PBEsol run on ZnCdGa4O8 (#216), P = 2.5 GPa finished: unit-cell parameter a = 8.465 angstrom, mass per unit volume = 6.403 g/cm3, avg. NN distance r_NN = 1.995 angstrom, minimum first-shell distance around Zn = 2.005 angstrom, longest Zn bond length in the first coordination shell = 2.005 angstrom, volume change = -1.344 %
PBEsol run on K2AuAs (#63), (001) plane strained biaxially by +2%, remaining dimensions unchanged (remark: without LO-TO splitting) finished: highest Γ-point phonon frequency = 209 1/cm
r2SCAN+D3(BJ) run on TaMo3S8 (Imm2), -0.75% biaxial strain in the (010) plane finished: unit-cell parameter a = 3.190 angstrom, length of lattice vector b = 24.45 angstrom, lattice parameter c = 5.528 angstrom, mass per unit volume = 5.587 g/cm3, avg. NN distance r_NN = 2.406 angstrom, minimum first-shell distance around Ta = 2.426 angstrom
r2SCAN run on TiTaMo4 (#10), biaxially strained by -0.75% in the (001) plane finished: unit-cell parameter a = 2.786 angstrom, length of lattice vector b = 4.420 angstrom, lattice parameter c = 7.771 angstrom, mass per unit volume = 10.63 g/cm3, avg. NN distance r_NN = 2.707 angstrom, minimum first-shell distance around Ti = 2.731 angstrom
PBE run on TiW3 (#10), uniaxial strain ε = +0.75% along [001] finished: volume = 16.0 Å3/atom
PBE run on MgHf2O5 (#63) finished: calculated bandgap = 4.89 eV
PBEsol run on CuCrSnS4 (#74) finished: unit-cell parameter a = 6.998 angstrom, length of lattice vector b = 7.245 angstrom, lattice parameter c = 10.11 angstrom, mass per unit volume = 4.696 g/cm3, avg. NN distance r_NN = 2.331 angstrom, minimum first-shell distance around Cr = 2.366 angstrom [experiment: CuCrSnS4 (cubic, Fd-3m): density = 4.587 g/cm³ (calculated from lattice parameter)]
LDA (VWN) run on rock-salt TiC (#225) finished: N(E) within ~0.2 eV of E_F = 0.154 states/eV per atom, average v_F = 5.531 10⁵ m/s
PET-MAD-S 1.6 (machine-learned potential) run on Y4Sc3InN8 (#10) (remark: without LO-TO splitting) finished: highest Γ-point phonon frequency = 604 1/cm
PBE run on Ti3Zr2N5 (R-3m) finished: N(E) within ~0.2 eV of E_F = 0.391 states/eV per atom
SevenNet-l3i5 (machine-learned potential) run on La2CoO4 (#139), biaxially strained by -1% in the (001) plane finished: volume = 13.7 Å3/atom [experiment: unstrained La2CoO4 (Cmce): volume = 13.50 Å³/atom (diffraction)]
PET-OMat-S (machine-learned potential) run on SiGe9 (#44) (remark: without LO-TO splitting) finished: highest Γ-point phonon frequency = 371 1/cm
PET-MAD-S 1.6 (machine-learned potential) run on InGa2AlSe6 (#146), biaxially strained by +1.6% in the (0001) plane finished: energy relative to the unstrained structure = 5.102 meV/atom, mean in-plane normal stress in the tension-positive convention = 2.233 GPa
LDA run on ZrSnS4, 2D sheet, lattice parameters set to ZrSnSe4 values finished: avg. NN distance r_NN = 2.545 angstrom, thickness d from the bottommost to the topmost atom = 2.791 angstrom, ⟨d_NN⟩ (S site, 3-fold coordination) = 2.576 angstrom
PBE run on CdZnO2 (#187) finished: elastic constant C44 = 41.64 GPa
PBE run on SnSSe, 2D sheet finished: formation energy = -0.31 eV atom⁻¹
HSE06@PBE run on Ge6SeTe5 (Cm), +2% biaxial strain in the (001) plane, other dimensions held finished: calculated bandgap = 0.71 eV
PET-OMat-S (machine-learned potential) run on Fe3Ni3C2 (C2), -4.5% uniaxial strain along [001] finished: volume = 9.8 Å3/atom
PBE run on RhCo3 (#25), under uniaxial strain of +3% in the [001] direction, other dimensions fixed finished: avg. NN distance r_NN = 2.540 angstrom, minimum first-shell distance around Co = 2.527 angstrom, longest Co bond length in the first coordination shell = 2.713 angstrom
PBEsol run on YGaN2 (#156), biaxially strained by -1.2% in the (0001) plane finished: strain perpendicular to the (0001) plane = 1.361 %
PBE run on AuAgZn2 (Fm-3m) finished: volume = 16.1 Å3/atom [experiment: volume = 15.60 Å³/atom (diffraction)]
PET-OMAD-S (machine-learned potential) run on Cd4P2Se (P-6m2) finished: elastic constant C44 = 3.22 GPa, ν (Hill average) = 0.394
PBEsol run on RuCoSi4 (R-3m), at 8 GPa finished: N(E) within ~0.2 eV of E_F = 0.344 states/eV per atom
MACE-MPA-0+D3(BJ) (machine-learned potential) run on cubic spinel CdIn2O4 finished: volume = 14.2 Å3/atom [experiment: volume = 13.75 Å³/atom (diffraction)]
PBE run on Mo12Pt2AgAl (P2/m), -1% biaxial strain in the (010) plane finished: N(E) within ~0.4 eV of E_F = 0.821 states/eV per atom, energy relative to the unstrained structure = 5.196 meV/atom, mean in-plane normal stress in the tension-positive convention = -5.228 GPa
PBEsol run on Mg2Zn2S3Se (P3m1) finished: formation energy = -1.07 eV atom⁻¹
r2SCAN run on TiBiFe2O6 (#146) finished: N(E) within ~0.2 eV of E_F = 0.701 states/eV per atom, max. atomic spin moment m_s = 3.789 μB
revPBE+D3(BJ) run on BeZnSeTe (#25), (100) plane strained biaxially by +3.6%, remaining dimensions unchanged finished: calculated minimum direct energy gap = 1.231 eV
TPSS run on MgPt (#198) finished: volume = 16.3 Å3/atom
r2SCAN run on HoSb (#225) finished: calculated bandgap = 0.00 eV
PBEsol run on GaAlNP (#156), uniaxial strain ε = +2.4% along [11-20] (remark: without LO-TO splitting) finished: highest Γ-point phonon frequency = 663 1/cm
PBEsol run on PdPb2 (I4/mcm) finished: volume = 22.9 Å3/atom [experiment: volume = 22.95 Å³/atom (diffraction)]